compound	symmetry	case	functional	computed band gap [eV]	experiment
UNbO4Cl2	P2_1/m	-	r2SCAN+rVV10	1.05	-
RbNaPb2Se3	P-1	-	HSE06 hybrid DFT	1.68	-
Al3O3N	R-3m	-	DFT (PBE)	4.06	-
LaY3P4	R-3m	-	r2SCAN+rVV10	0.00	-
Ti3TaC4	C2/m	-	r2SCAN meta-GGA	0.00	-
MgHfO3	R-3	-	HSE06 hybrid DFT	6.77	-
Li2SrTiO4	P3_121	-	HSE06 hybrid DFT	5.96	-
ZrTaB4	P6/mmm	-	r2SCAN meta-GGA	0.00	-
Tl2Te3	Immm	-	HSE06 hybrid DFT	0.05	Tl2Te3 (C2/c): band gap 0.7 eV (single crystal, conductivity and Hall effect)
LaAcF6	Pmmn	-	r2SCAN+rVV10	6.71	-
monoclinic InTaO4	-	-	GW (G0W0 from r2SCAN)	5.71	-
Hf3Pt	Pm-3n	-	DFT (PBE)	0.00	-
titanite-type CaSi2O5	-	-	HSE06 hybrid DFT	6.96	-
Sc2SbS3I3	P2_1/m	-	HSE06 hybrid DFT	1.96	-
Co3Ge	P63/mmc	-	r2SCAN meta-GGA	0.00	-
Cs2TlLuF6	Fm-3m	-	r2SCAN meta-GGA	5.23	-
Gd3Al2C2N2	R-3m	-	r2SCAN meta-GGA	0.00	-
Ca2AsCl	R-3m	-	r2SCAN meta-GGA	1.71	-
Li2MoO4	I-42d	-	DD-r2SCANH with spin-orbit coupling	7.59	-
Sb2N2Se3F12	P1	-	r2SCAN+D4	2.48	-
LiSbF6	P-31c	-	DFT (PBE)	4.85	-
C14 TiMn2	-	spin-unpolarized	r2SCAN meta-GGA	0.00	-
KCaBr3	Cmcm	-	HSE06 hybrid DFT	5.79	-
SrZrF6	Fm-3m	-	HSE06 hybrid DFT	9.34	-
Mn2GeRuO6	R3	-	r2SCAN meta-GGA	0.16	-
ScAu2Si2	I4/mmm	-	r2SCAN meta-GGA	0.00	-
Cs6AgSbTe	Imm2	-	r2SCAN+rVV10	0.60	-
MgGeB2O6	C2/c	-	HSE06 hybrid DFT	6.30	-
ZrOsTe	F-43m	-	HSE06 hybrid DFT	0.81	-
KPdCrF6	F-43m	-	HSE06 hybrid DFT	3.60	-
NaMgMn(PO4)2	Cm	-	r2SCAN+U	1.54	-
Na2CuAlP2	P-4m2	-	HSE06 hybrid DFT	1.55	-